Calculated properties

## SrPbRu2O6 (Amm2), +0.8% biaxial strain in the (001) plane
DFT-PBEsol results
calculated band gap: 0.0 eV

## cubic BaF2 (Fm-3m)
HSE06@PBE results
calculated band gap: 8.6 eV
experimental value: band gap 10.5 eV

## Ta4NbCr3C4 (#6), +5.4% shear, axes [001] and [010]
DFT-PBEsol results
calculated band gap: 0.0 eV

## Cu2InGaO4 (#164), -1.2% (0001) biaxial strain
hybrid DFT (HSE06) results
calculated band gap: 1.7 eV

## Ba2Bi (#139), +2% (001) biaxial strain
RPBE results
calculated band gap: 0.0 eV

## Mo4Se5Te3 (#156)
DFT-PBE results
calculated band gap: 0.4 eV

## H2CdO2 (#156)
GW (G0W0 from PBE) results
calculated band gap: 2.8 eV
experimental value: H2CdO2 (P-3m1): band gap 4.45 eV (nanostructure, 40 nm, optical absorption)

## Al4C2Ge (#160), at p = 12 GPa
DFT-PBEsol results
calculated band gap: 0.0 eV

## SnGeSi2O8 (#5), -1.5% (001) biaxial strain
DFT-PBEsol results
calculated band gap: 3.3 eV

## HfZr3O8 (#47)
vdW-DF-C09 results
calculated band gap: 3.4 eV

## Na5CoSO2 (#123)
PBE0 results
calculated band gap: 3.2 eV

## HfSnS2Se2 (P3m1), -3% biaxial strain in the (0001) plane
GW (G0W0 from PBE) results
calculated band gap: 0.8 eV

## Na4SnO4 (#2), under uniaxial strain of -1.5% in the [001] direction
DFT-PBEsol results
calculated band gap: 2.2 eV

## WTiO4 (#65)
PBE+rVV10L results
calculated band gap: 0.0 eV

## Sc2Ge2O5 (P-3m1)
LAK results
calculated band gap: 1.3 eV

## SnSi11 (#21), at p = 3 GPa
SCAN results
calculated band gap: 0.0 eV

## CuAl2 (#139), +2.4% (001) biaxial strain
DFT (r2SCAN) results
calculated band gap: 0.0 eV
experimental value: unstrained CuAl2 (CuAl2 type, I4/mcm): band gap 0 eV (a metal, no gap)

## ScGaAl2O6 (#146)
SCAN results
calculated band gap: 4.8 eV

## Ni3AgAl4 (Cmmm), -0.75% biaxial strain in the (001) plane
DFT-PBEsol results
calculated band gap: 0.0 eV

## Cu2ZnTiS4 (I-42m)
optB88-vdW results
calculated band gap: 0.6 eV

## LaBiAl2O6 (#125)
HSEsol results
calculated band gap: 4.1 eV

## K6ZnS4 (P63mc)
DFT-PBEsol results
calculated band gap: 2.1 eV

## SnCdO2 (P4mm)
r2SCAN+D3(BJ) results
calculated band gap: 0.7 eV

## Al3PAs2 (#44), at p = 6 GPa
B3LYP results
calculated band gap: 2.8 eV

## Ga3AlN4 (#8), +2% (001) biaxial strain
HSE06@PBE results
calculated band gap: 3.1 eV
experimental value: Al0.25Ga0.75N (alloy, amorphous): optical gap 4.1 eV (film, from transmission cutoff near 300 nm, UV-visible transmission)

## Ni2B (#140), +2% (100) biaxial strain
DFT (LDA) results
calculated band gap: 0.0 eV
experimental value: unstrained Ni2B (I4/mcm): band gap 0 eV (metallic, no gap)

## NbMoS3Se (#156), at p = 0.5 GPa
DFT (r2SCAN) results
calculated band gap: 0.0 eV

## HfPtSe2Te2, sheet
HSE06@PBE results
calculated band gap: 0.5 eV

## Cu2NI (#119), at p = 8 GPa
DFT (LDA) results
calculated band gap: 0.0 eV

## Ag3CuAu8 (C222)
r2SCAN+D3(BJ) results
calculated band gap: 0.0 eV

## Al2InGaO6 (P-6m2)
HSEsol results
calculated band gap: 3.5 eV

## CaZrO3 (P3m1), -1% biaxial strain in the (0001) plane
HSE06@PBE results
calculated band gap: 5.6 eV